DFT results

Experimentally, TiN (Fm-3m) has a = 4.23 Å. TiN (titanium(III) nitride) was studied in OFR2, where its lattice parameter along the a axis equals 4.218 Å.
Within BEEF-vdW, B33 HfPt [Cmcm] is found to have a lattice parameter along the a axis of 3.387 Å, a lattice parameter b of 10.379 Å and a c-axis lattice parameter of 4.337 Å.
As measured, CuAl2O4 (Fd-3m) has a = 8.07 Å (spinel). Within PBE0, copper(II) aluminate spinel is found to have a lattice parameter along the a axis of 8.080 Å.
double perovskite Ca2AlTaO6 was studied in revPBE, where its lattice parameter along the a axis equals 5.439 Å, its lattice parameter b equals 5.509 Å, its c-axis lattice parameter equals 9.439 Å and its β angle equals 125.07 deg.
Within vdW-DF2, hexagonal NbCo3 [P63mc] is found to have a lattice parameter along the a axis of 4.809 Å and a c-axis lattice parameter of 15.826 Å.
Measurements on CsYHgSe3 (Cmcm) find a = 4.223, b = 15.839, c = 10.997 Å (153 K, diffraction, on the paper's own axes). Within GGA-PBE, CsYHgSe3 [Cmcm] is found to have a lattice parameter along the a axis of 4.302 Å, a lattice parameter b of 16.385 Å and a c-axis lattice parameter of 11.161 Å.
In the lab, Ce2O3 (P-3m1) shows a = 3.891, c = 6.059 Å (hexagonal). Within revPBE+D3, hexagonal cerous oxide is found to have a lattice parameter along the a axis of 3.816 Å and a c-axis lattice parameter of 5.991 Å.
Measurements on Zr2Ni (I4/mcm) find a = 6.49, c = 5.252 Å. Within MS2, CuAl2-type Zr2Ni is found to have a lattice parameter along the a axis of 6.452 Å and a c-axis lattice parameter of 5.204 Å.
Experimentally, AgSbO3 (Fd-3m) has a = 10.32 Å (pyrochlore type, X-ray powder diffraction). cubic pyrochlore silver metaantimonate was studied in B3LYP, where its lattice parameter along the a axis equals 10.391 Å.
Within HSE06+D3, chalcopyrite AgFeSe2 is found to have a lattice parameter along the a axis of 5.883 Å and a c-axis lattice parameter of 10.803 Å.
Experimentally, ScRh (Pm-3m) has a = 3.206 Å (CsCl type). Within optB86b-vdW, B2 ScRh [Pm-3m] is found to have a lattice parameter along the a axis of 3.202 Å.
Experiment gives Pt2Ge (P-62m) a = 6.68, c = 3.53 Å (Fe2P type). Fe2P-type Pt2Ge was studied in r²SCAN, where its lattice parameter along the a axis equals 6.721 Å and its c-axis lattice parameter equals 3.564 Å.
In experiments on LiNiPO4 (Pnma), a = 10.02 Å (olivine, orthorhombic Pnma, Pnma setting, on the paper's own axes). olivine lithium nickel phosphate was studied in vdW-DF3-opt2, where its lattice parameter along the a axis equals 9.995 Å, its lattice parameter b equals 5.842 Å and its c-axis lattice parameter equals 4.677 Å.
monoclinic Tl2Hg3S4 [C2/c] was studied in PBE0, where its lattice parameter along the a axis equals 12.005 Å, its lattice parameter b equals 6.714 Å, its c-axis lattice parameter equals 13.626 Å and its β angle equals 111.29 deg.
As measured, WSe2 (P63/mmc) has a = 3.286 Å (2H). Within r2SCAN-L, 2H-WSe2 [P63/mmc] is found to have a lattice parameter along the a axis of 3.327 Å and a c-axis lattice parameter of 13.711 Å.
monoclinic KEuGeS4 [P21] was studied in rVV10, where its lattice parameter along the a axis equals 6.707 Å, its lattice parameter b equals 6.656 Å, its c-axis lattice parameter equals 8.568 Å and its β angle equals 107.99 deg.
When Fe3O4 (Fd-3m) is measured, a = 8.4 Å (approximate value). Within AM05, magnetite (Fe3O4) [Fd-3m] is found to have a lattice parameter along the a axis of 8.266 Å.
monoclinic Ba2CuTeO6 [C2/m] was studied in r2SCAN+U, where its lattice parameter along the a axis equals 10.282 Å, its lattice parameter b equals 5.731 Å, its c-axis lattice parameter equals 10.147 Å and its β angle equals 107.89 deg.
In the lab, CeNiC2 (Amm2) shows a = 3.875, b = 4.548, c = 6.16 Å (orthorhombic CeNiC2-type, 300 K, Amm2 setting, powder XRD, on the paper's own axes). Within revPBE, orthorhombic CeNiC2 [Amm2] is found to have a lattice parameter along the a axis of 3.859 Å, a lattice parameter b of 4.561 Å and a c-axis lattice parameter of 6.053 Å.
Experimentally, TaPd3 (I4/mmm) has a = 3.88, c = 7.978 Å (D022). D022 TaPd3 [I4/mmm] was studied in vdW-DF2, where its lattice parameter along the a axis equals 4.032 Å and its c-axis lattice parameter equals 8.297 Å.
As measured, Dy2S3 (Pnma) has a = 7.284, b = 3.881, c = 15.143 Å (diffraction, on the paper's own axes). Within GGA-PBEsol, orthorhombic Dy2S3 (dysprosium sesquisulfide) [Pnma] is found to have a lattice parameter along the a axis of 7.182 Å, a lattice parameter b of 3.841 Å and a c-axis lattice parameter of 14.965 Å.
Experiment gives MnWO4 (P2/c) a = 4.83, b = 5.76, c = 4.998 Å (300 K, neutron powder diffraction, on the paper's own axes). Within HSE06+D3, monoclinic MnWO4 (manganese tungsten oxide) [P2/c] (remark: D3 may have made this false) is found to have a lattice parameter along the a axis of 4.782 Å, a lattice parameter b of 5.720 Å, a c-axis lattice parameter of 4.955 Å and a β angle of 91.09 deg.
In experiments on SrTe (Fm-3m), a = 6.66 Å (NaCl type, 298 K). rock-salt strontium monotelluride was studied in r2SCAN+D4, where its lattice parameter along the a axis equals 6.680 Å.
Within r2SCAN+D4, rhombohedral In(OH)3 (indium trihydroxide) [R-3] is found to have a lattice parameter along the a axis of 11.290 Å and a c-axis lattice parameter of 6.838 Å.